Simulation summary

With r2SCAN, we obtain for Ba3Si2Zn (space group P2_1/c, #14) a m_h* (∥ b) of 1.1 m₀, a m_h at 14° to the (100) plane normal of 1.5 m₀ and a m* of holes at 14° from the c-axis of 3.3 m₀. With r2SCAN+rVV10, we obtain for C4H10Cl4S2Te (space group P2_1, #4) a volume of 14.3 Å³ per atom. Measurements on C4H10Cl4S2Te (P21) find a volume of 14.54 Å³/atom (120 K, diffraction). With r2SCAN+rVV10 shifted to the HSE06 gap, we obtain for C2H10Br2N4OS2 (space group P2/c, #13) a long-wavelength refractive index of 1.77, an ion-clamped dielectric constant of 3.13, an optical constant n at 589 nm of 1.80, a static electronic birefringence of 0.179, a birefringence value (Δn) at λ = 589 nm of 0.194 and a ν_d of 32. With r2SCAN+U, we obtain for Ag2HNi3O12P3 (space group Ima2, #46) an energy above the convex hull of 42 meV atom⁻¹ and a density of 4.92 g/cm3. Calculations on Ca2TiO4 (space group Pnma) with r2SCAN shifted to the HSE06 gap yield an absorption threshold for vertical transitions at α = 1 μm⁻¹ of 6.20 eV, a calculated energy difference ΔE (absorption onset minus band gap) of 0.37 eV, an absorption threshold for vertical transitions at α = 10 μm⁻¹ of 6.38 eV, a direct contribution to the absorption coefficient at 589 nm of 0.00 per μm and a limiting efficiency of a 0.5-micrometre-thick solar cell based on the direct absorption spectrum of 0.0 %. With r2SCAN, we obtain for O5PRbTi (space group Pna2_1, #33) a ΔH_f of -2.85 eV/atom. Calculations on HfIrTiZr (space group Imm2, #44) with r2SCAN yield a volume of 18.4 Å³ per atom. Calculations on AmF8Ra2 (space group C2/m, #12) with r2SCAN yield an Am 6d orbital occupancy per atom of 1.1, an occupied Am 6d band centre relative to the VBM of -3.63 eV, an Am 5f orbital occupancy per atom of 5.7, an occupied Am 5f band centre relative to the VBM of -1.02 eV, a F 2p orbital occupancy per atom of 5.6 and an occupied F 2p band centre relative to the VBM of -2.31 eV.